1. tetragonal Ba2TaS2Se2 (I4/mmm, No. 139): HSE06 hybrid DFT cell volume per atom 27.0 A^3/atom
2. orthorhombic Ti3Al5 (Fmm2, No. 42): r2SCAN meta-GGA cell volume per atom 16.3 A^3/atom
3. rhombohedral MgTe (R-3m, No. 166), uniaxially strained by +1% along [11-20]: r2SCAN+D3(BJ) cell volume per atom 33.0 A^3/atom [experiment: unstrained MgTe (P63mc): volume 32.42 Å³/atom (diffraction)]
4. rhombohedral HgSiF6 (R-3, No. 148): HSE06 hybrid DFT cell volume per atom 13.5 A^3/atom
5. monoclinic CuAlSeS (Cm, No. 8): DFT-LDA cell volume per atom 19.3 A^3/atom
6. Ti2AgAl3 (Cmmm), +0.75% biaxial strain in the (010) plane: DFT (PBEsol) cell volume per atom 15.9 A^3/atom
7. HfSn2GeO8 (Cmm2): PET-OMAD-S (machine-learned potential) cell volume per atom 11.5 A^3/atom
8. triclinic Ge3Se4O2 (P1, No. 1), +2.4% (010) biaxial strain: PET-OMAD-S (machine-learned potential) cell volume per atom 23.3 A^3/atom
9. hexagonal V2GaC (P63/mmc, No. 194): DFT-LDA cell volume per atom 11.4 A^3/atom
10. tetragonal Ca2ZnSn (P4/mmm, No. 123): OFR2 cell volume per atom 25.6 A^3/atom
11. trigonal CoPdSn2 (P-3m1, No. 164): r2SCAN meta-GGA cell volume per atom 18.3 A^3/atom
12. rhombohedral LaHBrI (R3m, No. 160), P = 2 GPa: vdW-DF-cx cell volume per atom 25.1 A^3/atom
13. tetragonal ZnSnAs2 (P-4m2, No. 115): HSE06 hybrid DFT cell volume per atom 25.5 A^3/atom [experiment: ZnSnAs2 (I-42d): volume 25.04 Å³/atom (diffraction)]
14. Ga4AlAs5 (I-4): HISS cell volume per atom 22.5 A^3/atom
15. orthorhombic GaAl2BP4 (Pmm2, No. 25), P = 1.5 GPa: GFN1-xTB (tight binding) cell volume per atom 18.8 A^3/atom
16. L21 Co2FeAl, uniaxially strained by -2.4% along [001]: DFT (PBEsol) cell volume per atom 11.1 A^3/atom